Simulation summary

According to AM05, Al4AsSb3 (P3m1) (-1.5% uniaxial strain along [0001]) has a theoretical band gap of 0.26 eV.
At the hybrid DFT (HSE06) level, Sc3HfTa2P6 (C2/m) shows a theoretical band gap of 0.00 eV.
At the HSEsol level, Al₄Co₃Ni (Im-3m) shows a theoretical band gap of 0.00 eV.
According to hybrid DFT (HSE06), ordered Hf₀.₅Zr₂.₅Rh₂Cu (I4mm) ((110) biaxial strain, ε = +4.5%) has a theoretical band gap of 0.00 eV.
According to HLE17, ordered In₀.₂Ga₀.₂Al₀.₆As (R3m) has a theoretical band gap of 0.74 eV.
According to optB86b-vdW, BrCl₃I₈ (P1) ((100) in-plane biaxial strain of -2.25%, no out-of-plane cell relaxation) has a theoretical band gap of 1.38 eV.
According to PBEsol+U, Ba₃Bi₂ (P-3m1) (in the Sr₃Bi₂ lattice) has a theoretical band gap of 0.00 eV.
At the hybrid DFT (HSE06) level, Fe5Ga (Cmmm) (+1.6% biaxial strain in the (001) plane) shows a theoretical band gap of 0.00 eV.
According to hybrid DFT (HSE06), CaCs₂I₄ (I4/mmm) has a theoretical band gap of 4.78 eV.
According to r2SCAN+SOC, BaCu₂Si (P6₃/mmc) has a theoretical band gap of 0.00 eV.
At the LAK level, ordered ZrSi₀.₅Ge₀.₅O₄ (I-4m2) shows a theoretical band gap of 5.33 eV.
At the DFT (r2SCAN) level, CGe₆Sn (R3m) shows a theoretical band gap of 0.00 eV.
In experiments on Al7As4Sb3 (alloy, F-43m), the band gap is 1.64 eV (film, photocurrent spectrum). At the M11-L level, Al₇As₄Sb₃ (R3m) shows a theoretical band gap of 1.33 eV.
In the lab, Si0.5Ge0.5 (alloy, amorphous) shows an optical gap of 1.45 eV (film, hydrogenated a-Si,Ge:H, about 50 at.% Ge, glow discharge, Tauc plot). At the hybrid DFT (HSE06) level, ordered Si₀.₅Ge₀.₅ (P-6m2) (under an applied pressure of 6 GPa) shows a theoretical band gap of 0.87 eV.
According to optB88-vdW, IrNiRu (I4mm) has a theoretical band gap of 0.00 eV.
According to r2SCAN+SOC, RhPt (Pm-3m) has a theoretical band gap of 0.00 eV.
According to DFT-LDA, BaCa₂S₃ (Immm) has a theoretical band gap of 1.67 eV.
According to WC, MgYZn (P-62m) has a theoretical band gap of 0.00 eV.
As measured, unstrained AuSn (B8_1, P63/mmc) has a band gap of 0 eV (a metal, no gap). At the hybrid DFT (HSE06) level, delta-AuSn (P63/mmc) (+1% uniaxial strain along [11-20], other dimensions held) shows a theoretical band gap of 0.00 eV.
According to r2SCANh, Hg₃PbS₂Te₂ (Amm2) has a theoretical band gap of 1.01 eV.
In the lab, unstrained CuNbO3 (C2/m) shows a band gap of 2.0 eV (approximate value). At the evGW0@r2SCAN level, CuNbO3 (C2/m) (+2% biaxial strain in the (001) plane) shows a theoretical band gap of 2.50 eV.
At the MVS level, Cd₂ClI₅Mn (Cm) (ε = +3% along [100], all other strain components zero) shows a theoretical band gap of 2.59 eV.
Measurements on CeFeGe3 (I4mm) at ambient pressure find a band gap of 0 eV (a metal, no gap). At the r2SCAN+rVV10 level, CeFeGe₃ (I4mm) (under an applied pressure of 5 GPa) shows a theoretical band gap of 0.00 eV.
At the MS2 level, ScNaSe2 (R3m) (on the lattice of ScAgSe2) shows a theoretical band gap of 1.97 eV.
At the hybrid DFT (HSE06) level, CuNiSi₂Zr (I-4m2) (uniaxial [100] strain of +1.2%) shows a theoretical band gap of 0.00 eV.
According to HSE06+D3(BJ), Nb4TeSe (Imma) has a theoretical band gap of 0.00 eV.
At the hybrid DFT (HSE06) level, CoMo₄Nb (Cmm2) (in the NbWMo₄ lattice) shows a theoretical band gap of 0.00 eV.
As measured, Al2GaN3 (alloy, P63mc) has a band gap of 4.87 eV (film, optical transmittance and reflectance). According to PBE0, Al₂GaN₃ (I-4m2) has a theoretical band gap of 5.21 eV.
According to DD-PBE0, CuLa₂LiO₂Se₂ (P-4m2) (in the LiLa₂CuO₂S₂ lattice) has a theoretical band gap of 3.15 eV.
At the hybrid DFT (HSE06) level, AuCuZn₂ (Pmmn) shows a theoretical band gap of 0.00 eV.
At the DFT (r2SCAN) level, Mg2ZnO3 (I4/mmm) (-2.4% uniaxial strain along [110]) shows a theoretical band gap of 3.12 eV.
According to PBEsol+SOC, KZn4P2As (P4/mmm) (on the lattice of RbZn4P2As) has a theoretical band gap of 0.22 eV.